Calculated properties

Formula; Symmetry; System; Theory; Volume [Å³ per atom]; measured
CuO; #131; +1.2% [001] uniaxial strain; LDA; 10.5; unstrained CuO (C2/c): volume = 10.13 Å³/atom (diffraction)
ilmenite-type SnMnO3; -; pressure: 9 GPa; PBEsol; 11.3; SnMnO3 (R-3) at ambient pressure: volume = 12.02 Å³/atom (diffraction)
alpha-quartz GeO2; -; (0001) biaxial strain, ε = +1%; LAK; 14.1; unstrained GeO2 (P3121): volume = 13.54 Å³/atom (298 K, diffraction)
Sn3ZrHf2N8; #1; -; MACE-MPA-0 (machine-learned potential); 15.5; -
InBAsP; #25; -; PBEsol; 18.6; -
bcc Fe; Im-3m; -; WC; 10.9; volume = 11.73 Å³/atom (diffraction)
InSc2YN4; #10; +1% [001] uniaxial strain; PET-MAD-S 1.6 (machine-learned potential); 12.6; -
B4N3As; #156; -; SCAN; 7.5; -
AuAgTe4; P2/c; -; PET-MAD-S 1.6 (machine-learned potential); 29.3; volume = 27.76 Å³/atom (diffraction)
GaAs; -; -; PBEsol; 22.7; volume = 22.59 Å³/atom (diffraction)
Bi2Mg2Ba; #164; -; PBE+D3(BJ); 33.3; volume = 33.63 Å³/atom (diffraction)
15R-ZnS; #160; -; Stillinger-Weber (force field); 19.7; volume = 19.85 Å³/atom (15-layer polytype, diffraction)
SiC; R-3m; -; PET-MAD-S 1.6 (machine-learned potential); 10.8; SiC (24-layer polytype, R3m): volume = 10.37 Å³/atom (diffraction)
ZrHf3N4; #12; -; PBEsol; 11.4; -
GeNiSi; #216; -; PBEsol; 14.2; -
V2Ti3N5; #166; pressure: 10 GPa; PET-MAD-S 1.6 (machine-learned potential); 8.9; -
W4VN5; #187; (0001) biaxial strain, ε = -0.75%; PET-OMAD-S (machine-learned potential); 9.7; -
GeTi3O8; C2/m; -; rigid-ion Morse (force field); 10.2; -
zinc-blende GeC; -; -; PBE; 12.2; -
AlGa5P2As4; #146; pressure: 4 GPa; PBEsol; 20.8; -
TiCo6Ge6; P6/mmm; -1.2% biaxial strain in the (11-20) plane; PBEsol; 12.3; -
AgLiCl2; #166; -; PBE+D3(BJ); 18.8; -
antifluorite SnMg2; #225; -; PBE; 26.2; volume = 25.80 Å³/atom (diffraction)
α-SnO; P4/nmm; -2.4% biaxial strain in the (001) plane; PBE+D3(BJ); 16.9; unstrained SnO (P4/nmm): volume = 17.46 Å³/atom (diffraction)